crystal  symmetry  case  method  remark  result  lab value
Si2GeO6  C2, #5  -  PBE  doubtful  directional harmonic mean hole mass ⟨1/mh*⟩⁻¹ 3.528 m₀  -
scandium vanadium silicide (ScVSi2)  Pmn2_1, #31  -  LDA  -  cell parameter a 3.568 angstrom; b-axis length 6.628 angstrom; unit-cell edge length c 4.976 angstrom; theoretical density 4.292 g cm⁻³; ⟨dNN⟩ 2.454 angstrom  -
manganese antimonide (Mn2Sb)  P4/nmm, #129  treated as non-magnetic  PBEsol  -  electronic density of states near the Fermi level (within about 0.2 eV) 1.433 states/eV per atom; total energy relative to the ferromagnetically initialized calculation -29.53 meV per Mn atom  -
alpha-FeBiO3  -  under 8 GPa  r2SCAN  -  maximum local spin moment 3.926 μ_B  FeBiO3 (R3c): ordered moment 3.9 μB (for Fe, give or take 0.2, including the spin that spreads onto neighbouring oxygen, at 5 K, by inelastic neutron scattering, on a single crystal)